First-principles data

When Sc2CS in R3m (on the lattice of In2CS) is calculated with PET-MAD-S 1.6 (machine-learned potential) (remark: without LO-TO splitting), the top zone-centre optical mode is 644 cm⁻¹.
We ran MACE-MPA-0 (machine-learned potential) on cubic CoHfSi in F-43m (remark: without LO-TO splitting) and found that its top zone-centre optical mode is 286 cm⁻¹.
When rhombohedral AlSc4N5 in R-3m is calculated with SevenNet-l3i5+D3(BJ) (machine-learned potential) (remark: without LO-TO splitting), the top zone-centre optical mode is 764 cm⁻¹.
When Sc4In3N7 in C2/m (+2% uniaxial strain along [010], other dimensions held) is calculated with PBE (remark: without LO-TO splitting), the top zone-centre optical mode is 555 cm⁻¹.
We ran MACE-MPA-0 (machine-learned potential) on orthorhombic PdCo2Fe in Pmm2 (remark: without LO-TO splitting) and found that its top zone-centre optical mode is 221 cm⁻¹.
When rhombohedral HgCdS2 in R3m is calculated with PBE+D3(BJ) (remark: without LO-TO splitting), the top zone-centre optical mode is 289 cm⁻¹.
We ran Stillinger-Weber (force field) on a two-dimensional crystal of MoWSe4 (biaxial strain ε∥ = +1%) (remark: without LO-TO splitting) and found that its top zone-centre optical mode is 392 cm⁻¹.
When Cd2SSe in P3m1 (+3% biaxial strain in the (11-20) plane) is calculated with PBEsol (remark: without LO-TO splitting), the top zone-centre optical mode is 249 cm⁻¹.
When wurtzite cadmium(II) telluride is calculated with LDA (remark: without LO-TO splitting), the top zone-centre optical mode is 151 cm⁻¹. Measurements on CdTe (F-43m) find a highest zone-centre phonon of 141 cm⁻¹ (Raman scattering).
We ran Stillinger-Weber (force field) on a two-dimensional crystal of MoTeSe (remark: without LO-TO splitting) and found that its top zone-centre optical mode is 378 cm⁻¹.
We ran MEAM (force field) on tetragonal NiCo2Mn3 in P4/mmm (remark: without LO-TO splitting) and found that its top zone-centre optical mode is 281 cm⁻¹.
We ran PET-OMat-S (machine-learned potential) on orthorhombic AlPtRhFe in Pmmm (remark: without LO-TO splitting) and found that its top zone-centre optical mode is 276 cm⁻¹.